Simulation summary

r2SCAN+rVV10 predicts that gold dioxide (AuO$_2$) (space group Fmmm, no. 69) (started as Fmmm (form 1)) has an average volume per atom of 16 Å^3/atom. EAM (force field) gives FeNi$_5$ (space group P$\bar{3}$m1, no. 164) an average volume per atom of 11 Å^3/atom. PBE gives spinel ZnIn2O4 (space group Fd-3m) (+2.4% uniaxial strain along [001], other dimensions held) an energy difference ΔE with respect to the unstrained lattice of 4.144 meV/atom and a uniaxial stress (tension positive) of 4.455 GPa. r2SCAN gives stannite-type Cu$_2$ZnGeTe$_4$ (+2% biaxial strain in the (100) plane) a cell length c of 12.22 Å, a mass per unit volume of 5.817 g cm⁻³, a mean nearest-neighbour distance of 2.595 Å, a smallest first-neighbour distance of tellurium of 2.570 Å, a maximum first-shell Te–neighbour separation r$_{max}$ of 2.682 Å and a lattice strain Δd/d$_0$ of the (100) planes of -2.202 %. In experiments on unstrained Cu2ZnGeTe4 (stannite, I-42m), the density is 6.067 g/cm³ (300 K, X-ray). In experiments on unstrained Cu2ZnGeTe4 (I-42m), a = 5.95, c = 11.89 Å (powder X-ray diffraction). PBEsol gives GaSbP2 (space group P-4m2) (remark: without LO-TO splitting) an ω$_{max}$(Γ) of 305 1/cm. r2SCAN predicts that Ni$_7$AuIn$_4$ (space group P2/m, no. 10) (+4.5% shear strain between [100] and [010]) (remark: doubtful) has a maximum first-shell In–neighbour separation r$_{max}$ of 3.344 Å. r2SCAN+rVV10 gives a sheet of TaWS2Te2 a density of electronic states g(E) within roughly 0.2 eV on either side of the Fermi level of 0.523 states/eV per atom. PET-OMAD-S (machine-learned potential) predicts that tantalum pentoxide (Ta$_2$O$_5$) (space group Cmmm, no. 65) has an average volume per atom of 14 Å^3/atom. As measured, Ta2O5 (Pmmm) has a volume of 12.73 Å³/atom (diffraction). GFN1-xTB (tight binding) predicts that Ti3GeO8 (space group P3m1) (+1% biaxial strain in the (11-20) plane) has a hole conductivity effective mass (directional harmonic mean) of 2.332 mₑ, an energy difference ΔE with respect to the unstrained lattice of 0.664 meV/atom and an average in-plane stress (σ$_{xx}$ + σ$_{yy}$)/2 (tensile > 0) of 1.454 GPa. HSE06@PBE gives ordered SnS$_{1.75}$Se$_{0.25}$ (space group R3m, no. 160) (-2.4% biaxial strain in the (10-10) plane, other dimensions held) a computed VBM–CBM gap of 1.4 eV. PBEsol predicts that rock-salt AgCl (space group Fm-3m) has an average high-frequency dielectric constant of 5.529, a static refractive index n(0) averaged over directions of 2.351 and an optical anisotropy Δn (n$_e$ − n$_o$) of 0.000. Experimentally, AgCl (Fm-3m) has an electronic permittivity of 4 and a refractive index of 1.98 (infrared window material). PBE predicts that ordered RuCl0.5Br2.5 (space group Amm2) has a density of electronic states g(E) within roughly 0.2 eV on either side of the Fermi level of 0.730 states/eV per atom. MACE-MPA-0 (machine-learned potential) predicts that TiTaRu$_2$ (space group P4/mmm, no. 123) (at 8 GPa) has an average volume per atom of 15 Å^3/atom. MACE-MPA-0 (machine-learned potential) predicts that HgB$_2$TiO$_6$ (space group R$\bar{3}$, no. 148) (-1.5% biaxial strain in the (0001) plane) has an average volume per atom of 11 Å^3/atom. SevenNet-0 (machine-learned potential) predicts that CaPbZr$_2$O$_6$ (space group Amm2, no. 38) has a bulk modulus B$_0$ of 100 GPa. optB88-vdW predicts that trigonal selenium (space group P3$_2$21, no. 154) (-0.8% uniaxial strain along [11-20]) has a computed VBM–CBM gap of 0.5 eV. When unstrained Se (P3121) is measured, the band gap is 1.74 eV.